Task: estimate the r2SCAN+U result for monoclinic FeVO₃ (space group P2₁/c, No. 14).
Answer: calculated least direct gap 1.31 eV

Task: estimate the HSE06 result for Fr2PaF6 (space group P-3m1).
Answer: calculated least direct gap 3.09 eV

Q: What does GW (G₀W₀@r2SCAN) give for hexagonal Cs₂S₂O₆ (space group P6₃mc, No. 186)?
A: The calculated least direct gap is 8.69 eV, the quasiparticle weight at valence top is 0.82, the quasiparticle weight at conduction bottom is 0.88, the calculated band gap with spin-orbit coupling is 8.69 eV and the calculated least direct gap with spin-orbit coupling is 8.69 eV.

Q: What does HSE06 give for triclinic C₃H₁₀N₁₀O₂ (space group P1̄, No. 2)?
A: The calculated least direct gap is 4.39 eV and the calculated band gap with spin-orbit coupling is 4.39 eV.

Q: What does GW (G₀W₀@r2SCAN) give for orthorhombic SrCaSi (space group Pnma, No. 62)?
A: The calculated least direct gap is 1.02 eV, the quasiparticle weight at valence top is 0.72, the quasiparticle weight at conduction bottom is 0.74, the calculated band gap with spin-orbit coupling is 1.00 eV and the calculated least direct gap with spin-orbit coupling is 1.02 eV.

Q: What does HSE06 give for monoclinic TlGa₂Cl₈ (space group C2/m, No. 12)?
A: The calculated least direct gap is 0.96 eV and the calculated band gap with spin-orbit coupling is 0.92 eV.

Task: estimate the HSE06 result for trigonal TlPbNpCl₆ (space group P3̄1c, No. 163).
Answer: calculated least direct gap 3.70 eV

Task: estimate the HSE06 result for K2PdBr6 (space group Fm-3m).
Answer: calculated least direct gap 1.22 eV and calculated band gap with spin-orbit coupling 1.12 eV

Q: What does GW (G₀W₀@r2SCAN) give for orthorhombic Na₃MoO₃N (space group Pmn2₁, No. 31)?
A: The calculated least direct gap is 6.30 eV, the quasiparticle weight at valence top is 0.77, the quasiparticle weight at conduction bottom is 0.85, the calculated band gap with spin-orbit coupling is 6.13 eV and the calculated least direct gap with spin-orbit coupling is 6.30 eV.

Task: estimate the GW (G₀W₀@r2SCAN) result for sulvanite-type Cu₃TaTe₄.
Answer: calculated least direct gap 2.18 eV, quasiparticle weight at valence top 0.74, quasiparticle weight at conduction bottom 0.75, calculated band gap with spin-orbit coupling 1.64 eV and calculated least direct gap with spin-orbit coupling 2.17 eV

Task: estimate the HSE06 result for triclinic AlVO₄ (space group P1̄, No. 2).
Answer: calculated least direct gap 4.75 eV and calculated band gap with spin-orbit coupling 4.72 eV

Task: estimate the HSE06 result for ZnHf(SO4)3 (space group R3c).
Answer: calculated least direct gap 6.71 eV, calculated band gap with spin-orbit coupling 6.64 eV and calculated least direct gap with spin-orbit coupling 6.64 eV

In experiments on CsBiS2 (P21/c), the band gap is 1.43 eV (β, CsSbS2 type).
Task: estimate the HSE06 result for beta-CsBiS₂ (space group P2₁/c, No. 14).
Answer: calculated least direct gap 2.53 eV, calculated band gap with spin-orbit coupling 2.10 eV and calculated least direct gap with spin-orbit coupling 2.28 eV

Q: What does HSE06 give for tetragonal EuB₂C₂ (space group I4/mcm, No. 140)?
A: The calculated least direct gap is 0.42 eV.

Q: What does HSE06 give for rhombohedral KTlAg₂Cl₆ (space group R3, No. 146)?
A: The calculated least direct gap is 1.93 eV, the calculated band gap with spin-orbit coupling is 1.91 eV and the calculated least direct gap with spin-orbit coupling is 1.91 eV.

Q: What does HSE06 give for monoclinic CdPoI (space group C2/m, No. 12)?
A: The calculated least direct gap is 1.45 eV, the calculated band gap with spin-orbit coupling is 0.98 eV and the calculated least direct gap with spin-orbit coupling is 1.24 eV.

Q: What does r2SCAN+U give for cubic KU₂O₆ (space group F4̄3m, No. 216)?
A: The calculated least direct gap is 1.59 eV and the calculated band gap with spin-orbit coupling is 1.22 eV.

Task: estimate the HSE06 result for monoclinic NaFeMo₂O₈ (space group C2/c, No. 15).
Answer: calculated least direct gap 3.78 eV

Q: What does HSE06 give for trigonal KNaRhCl₆ (space group P312, No. 149)?
A: The calculated least direct gap is 1.50 eV.

Q: What does HSE06 give for orthorhombic Ca₃MoN₄ (space group Pnma, No. 62)?
A: The calculated least direct gap is 3.10 eV and the calculated band gap with spin-orbit coupling is 2.93 eV.

Task: estimate the HSE06 result for orthorhombic TcClF₃ (space group Cmmm, No. 65).
Answer: calculated least direct gap 2.90 eV

Task: estimate the HSE06 result for triclinic C₁₃H₁₁Cl₂NO₄ (space group P1̄, No. 2).
Answer: calculated least direct gap 2.38 eV and calculated band gap with spin-orbit coupling 2.29 eV

Task: estimate the HSE06 result for triclinic KSmHP₃O₁₀ (space group P1̄, No. 2) (remark: 4f levels left out).
Answer: calculated least direct gap 7.49 eV

Experiment gives Pb2(BO3)Br (P321) a band gap of 3.33 eV (UV absorption edge).
Q: What does HSE06 give for trigonal Pb₂(BO₃)Br (space group P321, No. 150)?
A: The calculated least direct gap is 4.40 eV, the calculated band gap with spin-orbit coupling is 3.91 eV and the calculated least direct gap with spin-orbit coupling is 4.01 eV.

Task: estimate the HSE06 result for Tl4UO2(CO3)3 (space group C2/c).
Answer: calculated least direct gap 3.48 eV, calculated band gap with spin-orbit coupling 3.30 eV and calculated least direct gap with spin-orbit coupling 3.30 eV

Task: estimate the HSE06 result for monoclinic Rb₄Pb₉ (space group P2₁/m, No. 11).
Answer: calculated least direct gap 0.60 eV, calculated band gap with spin-orbit coupling 0.69 eV and calculated least direct gap with spin-orbit coupling 0.71 eV

Q: What does HSE06 give for tetragonal Cs₄Cd₃F₁₀ (space group I4/mmm, No. 139)?
A: The calculated least direct gap is 6.58 eV and the calculated band gap with spin-orbit coupling is 5.64 eV.

Q: What does r2SCAN give for trigonal KSeO₃F (space group P3̄m1, No. 164)?
A: The calculated least direct gap is 4.38 eV.

Task: estimate the HSE06 result for monoclinic AuGaTe (space group P2₁/c, No. 14).
Answer: calculated least direct gap 0.86 eV, calculated band gap with spin-orbit coupling 0.58 eV and calculated least direct gap with spin-orbit coupling 0.86 eV

Task: estimate the GW (G₀W₀@r2SCAN) result for cubic Bi₂Pd₂O₇ (space group Fd3̄m, No. 227).
Answer: calculated least direct gap 1.43 eV, quasiparticle weight at valence top 0.72, quasiparticle weight at conduction bottom 0.71, calculated band gap with spin-orbit coupling 1.33 eV and calculated least direct gap with spin-orbit coupling 1.33 eV

Task: estimate the HSE06 result for tetragonal CuFe₂InSe₄ (space group I4̄2m, No. 121).
Answer: calculated least direct gap 2.08 eV

Task: estimate the HSE06 result for tetragonal Ag₂VF₆ (space group P4₂/mnm, No. 136).
Answer: calculated least direct gap 2.90 eV